Computed values

We ran DFT (LDA) on tetragonal Ag2 Ge1 Te4 Zn1 in I-42m (remark: without LO-TO splitting) and found that its maximum zone-center phonon frequency (no LO-TO splitting) is 218 cm-1. When RuAl2 in Fddd (-0.75% uniaxial strain along [010]) is calculated with DFT-PBEsol (remark: without LO-TO splitting), the maximum zone-center phonon frequency (no LO-TO splitting) is 469 cm-1. We ran r2SCAN+D4 on tetragonal Ca1 Cs1 H4 Rb1 in I4mm (+4.5% shear strain between [100] and [001]) (remark: without LO-TO splitting) and found that its maximum zone-center phonon frequency (no LO-TO splitting) is 1113 cm-1. We ran PET-OMAD-S (machine-learned potential) on rhombohedral ordered Mg0.2Cd0.8Se in R3m (+2.4% biaxial strain in the (0001) plane, other dimensions held) (remark: without LO-TO splitting) and found that its maximum zone-center phonon frequency (no LO-TO splitting) is 274 cm-1. When monoclinic Au1 Cu5 in C2/m is calculated with PET-MAD-S 1.6 (machine-learned potential) (remark: without LO-TO splitting), the maximum zone-center phonon frequency (no LO-TO splitting) is 229 cm-1. We ran DFT-HSE06 on wurtzite InP (-2.4% uniaxial strain along [11-20]) (remark: without LO-TO splitting) and found that its maximum zone-center phonon frequency (no LO-TO splitting) is 339 cm-1. As measured, unstrained InP (zinc blende, F-43m) has a highest zone-centre phonon of 305 cm⁻¹ (single crystal, 300 K, Raman scattering). We ran DFT-r2SCAN on hexagonal Ag3 Ti1 in P6_3/mmc (+2% biaxial strain in the (0001) plane) (remark: doubtful; without LO-TO splitting) and found that its maximum zone-center phonon frequency (no LO-TO splitting) is 204 cm-1. When rhombohedral Mo1 Se2 in R-3m is calculated with GFN1-xTB (tight binding) (remark: doubtful: it relaxed to a cell whose proportions differ from the given one's by over 8%; without LO-TO splitting), the maximum zone-center phonon frequency (no LO-TO splitting) is 258 cm-1. Experimentally, Mo1 Se2 (monolayer, P63/mmc) has a highest zone-centre phonon of 355.1 cm⁻¹ (monolayer, 4 K, near-resonant Raman). We ran DFT-r2SCAN on rhombohedral Ag6 F8 Sr1 in R-3 (-1.5% uniaxial strain along [1-100]) (remark: without LO-TO splitting) and found that its maximum zone-center phonon frequency (no LO-TO splitting) is 366 cm-1. We ran DFT-PBEsol on rhombohedral C1 Cd1 N2 in R-3m (+0.75% uniaxial strain along [1-100]) (remark: without LO-TO splitting) and found that its maximum zone-center phonon frequency (no LO-TO splitting) is 2040 cm-1. When tetragonal Cu1 Nb1 Ru2 in P4/mmm is calculated with DFT-HSE06 (remark: without LO-TO splitting), the maximum zone-center phonon frequency (no LO-TO splitting) is 246 cm-1. When monoclinic S2 Se1 Sn5 Te2 in C2/m is calculated with DFT-r2SCAN (remark: without LO-TO splitting), the maximum zone-center phonon frequency (no LO-TO splitting) is 173 cm-1. We ran DFT-r2SCAN on rhombohedral Ga1 La4 Mg3 in R-3m (+1.5% uniaxial strain along [1-100]) (remark: without LO-TO splitting) and found that its maximum zone-center phonon frequency (no LO-TO splitting) is 204 cm-1. When MnTe2 in P63/mmc is calculated with r2SCAN+rVV10 (remark: not the ground state; doubtful; without LO-TO splitting), the maximum zone-center phonon frequency (no LO-TO splitting) is 226 cm-1. When MnTe2 (Pa-3) is measured, the highest zone-centre phonon is 183 cm⁻¹ (single crystal, polarised Raman scattering). When rhombohedral Au1 Ba2 Cu1 in R3m (+1.2% uniaxial strain along [1-100]) is calculated with PET-OMAD-S (machine-learned potential) (remark: without LO-TO splitting), the maximum zone-center phonon frequency (no LO-TO splitting) is 177 cm-1. When tetragonal C1 Sc8 Si5 in I-4 is calculated with PET-OMat-S (machine-learned potential) (remark: without LO-TO splitting), the maximum zone-center phonon frequency (no LO-TO splitting) is 410 cm-1. When tetragonal Au1 Pd2 V1 in P4/mmm (-0.75% uniaxial strain along [100]) is calculated with DFT-r2SCAN (remark: without LO-TO splitting), the maximum zone-center phonon frequency (no LO-TO splitting) is 279 cm-1. We ran DFT-PBEsol on cubic Pt2 Si1 in Fm-3m (remark: without LO-TO splitting) and found that its maximum zone-center phonon frequency (no LO-TO splitting) is 337 cm-1. We ran DFT-PBEsol on β-cristobalite SiO2 in I-42d (+2.4% shear strain between [110] and [001]) (remark: without LO-TO splitting) and found that its maximum zone-center phonon frequency (no LO-TO splitting) is 1110 cm-1. Measurements on unstrained SiO2 (rutile (stishovite), P42/mnm) find a highest zone-centre phonon of 967 cm⁻¹ (Raman scattering). When In2GaAs2P in Cm is calculated with PET-OMAD-S (machine-learned potential) (remark: without LO-TO splitting), the maximum zone-center phonon frequency (no LO-TO splitting) is 337 cm-1. We ran PET-OMat-S (machine-learned potential) on tetragonal Ag1 Mg1 Rb1 Te2 in I-4m2 (remark: without LO-TO splitting) and found that its maximum zone-center phonon frequency (no LO-TO splitting) is 243 cm-1. When tetragonal Cd3 Sn1 Zn2 in P4/mmm is calculated with DFT-PBEsol (remark: without LO-TO splitting), the maximum zone-center phonon frequency (no LO-TO splitting) is 139 cm-1. We ran SevenNet-0 (machine-learned potential) on tetragonal Co2 Sn2 Sr1 in I4/mmm (remark: doubtful: it relaxed to a cell whose proportions differ from the given one's by over 8%; without LO-TO splitting) and found that its maximum zone-center phonon frequency (no LO-TO splitting) is 204 cm-1. We ran DFT-PBEsol on orthorhombic Li2 Rb2 Se1 Te1 in Imma (-1% uniaxial strain along [001]) (remark: without LO-TO splitting) and found that its maximum zone-center phonon frequency (no LO-TO splitting) is 340 cm-1.